[DFT (r2SCAN)] rhombohedral La3InO6 [R-3, rhombohedral]: electronic contribution to the dielectric constant = 4.05, lowest zone-centre optical mode frequency = 72 cm⁻¹, maximum zone-center phonon frequency with LO-TO splitting = 560 cm⁻¹
[DFT (r2SCAN)] LaTaO4 [Pna21]: electronic contribution to the dielectric constant = 4.71, lowest zone-centre optical mode frequency = 39 cm⁻¹, maximum zone-center phonon frequency with LO-TO splitting = 882 cm⁻¹, average frequency of the IR-active modes = 112 cm⁻¹; vs experiment: LaTaO4 (monoclinic P21/c): electronic permittivity = 4.63 (ceramic, 300 K, infrared reflectivity fit)
[DFT (r2SCAN)] monoclinic NdThTaSiO8 [C2, monoclinic]: electronic contribution to the dielectric constant = 4.13, lowest zone-centre optical mode frequency = 90 cm⁻¹, maximum zone-center phonon frequency with LO-TO splitting = 952 cm⁻¹
[DFT (r2SCAN)] Hf2ZrO6 [Pca21]: electronic contribution to the dielectric constant = 4.82, lowest zone-centre optical mode frequency = 60 cm⁻¹, maximum zone-center phonon frequency with LO-TO splitting = 790 cm⁻¹
[DFT (r2SCAN)] monoclinic Tl2WO4 [C2, monoclinic]: electronic contribution to the dielectric constant = 4.05, lowest zone-centre optical mode frequency = 19 cm⁻¹, maximum zone-center phonon frequency with LO-TO splitting = 933 cm⁻¹
[HSE06, on the structure from r²SCAN+U] MgNiScTaO6 [R3]: electronic contribution to the dielectric constant = 4.10
[DFT (r2SCAN)] double perovskite Ba2ScSbO6: electronic contribution to the dielectric constant = 4.20, lowest zone-centre optical mode frequency = 120 cm⁻¹, maximum zone-center phonon frequency with LO-TO splitting = 748 cm⁻¹
[DFT (r2SCAN)] rhombohedral Ba3ZnO4 [R-3c, rhombohedral]: electronic contribution to the dielectric constant = 3.98, lowest zone-centre optical mode frequency = 60 cm⁻¹, maximum zone-center phonon frequency with LO-TO splitting = 590 cm⁻¹
[DFT (r2SCAN)] Ba2ThZrO6 [P21/c]: electronic contribution to the dielectric constant = 4.23, lowest zone-centre optical mode frequency = 31 cm⁻¹, maximum zone-center phonon frequency with LO-TO splitting = 743 cm⁻¹
[hybrid DFT (HSE06)] orthorhombic La2WO6 [P2_12_12_1, orthorhombic]: electronic contribution to the dielectric constant = 4.10, lowest zone-centre optical mode frequency = 57 cm⁻¹, maximum zone-center phonon frequency with LO-TO splitting = 842 cm⁻¹
[DFT (r2SCAN)] Zr2O3(TeO3) [P21]: electronic contribution to the dielectric constant = 4.97, lowest zone-centre optical mode frequency = 92 cm⁻¹, maximum zone-center phonon frequency with LO-TO splitting = 763 cm⁻¹
[PBE0] monoclinic Tl11CuPa4F32 [Cm, monoclinic]: electronic contribution to the dielectric constant = 2.71, lowest zone-centre optical mode frequency = 4 cm⁻¹, maximum zone-center phonon frequency with LO-TO splitting = 556 cm⁻¹
[DFT (r2SCAN)] triclinic Bi2GeTeO8 [P-1, triclinic]: electronic contribution to the dielectric constant = 5.19, lowest zone-centre optical mode frequency = 54 cm⁻¹, maximum zone-center phonon frequency with LO-TO splitting = 765 cm⁻¹
[DFT (r2SCAN)] tetragonal Ba2SrO(O2)2 [I4/mmm, tetragonal]: electronic contribution to the dielectric constant = 3.50, lowest zone-centre optical mode frequency = 56 cm⁻¹, maximum zone-center phonon frequency with LO-TO splitting = 946 cm⁻¹
[DFT (r2SCAN)] double perovskite La2MgZrO6: electronic contribution to the dielectric constant = 4.39, lowest zone-centre optical mode frequency = 87 cm⁻¹, maximum zone-center phonon frequency with LO-TO splitting = 680 cm⁻¹
[HSEsol] calcium ferrite-type MgAl2O4: electronic contribution to the dielectric constant = 3.07, lowest zone-centre optical mode frequency = 119 cm⁻¹, maximum zone-center phonon frequency with LO-TO splitting = 918 cm⁻¹; vs experiment: MgAl2O4 (Fd-3m): electronic permittivity = 3 (from n squared)